CoPt₂Ni₃ (space group Cm, monoclinic) was studied in EAM (force field), where its shear modulus (VRH average) equals 59.93 GPa and its Hill Young's modulus E_H equals 163.5 GPa.

Within PBE, CuGeO₂ (space group Cmc2₁, orthorhombic) ((001) biaxial strain, ε_∥ = -3%, ε_⊥ = 0) is found to have a density of states N(E) averaged over approximately E_F ± 0.2 eV of 0.316 states/eV per atom, a ΔE vs. the undeformed cell of 19.36 meV/atom and an average in-plane stress (tensile positive) of -8.749 GPa.

HfGe₂NbO₈ (space group Pmm2, orthorhombic) was studied in PBE+D3(BJ) (remark: doubtful), where its density of states N(E) averaged over approximately E_F ± 0.4 eV equals 0.204 states/eV per atom.

CuBiSCl2 (space group Cmcm) (-2% uniaxial strain along [010]) was studied in PBEsol (remark: doubtful: it relaxed to a cell whose proportions differ from the given one's by over 8%), where its V/N equals 21 Å³/atom. In experiments on unstrained CuBiSCl2 (Cmcm), the volume is 21.81 Å³/atom (diffraction).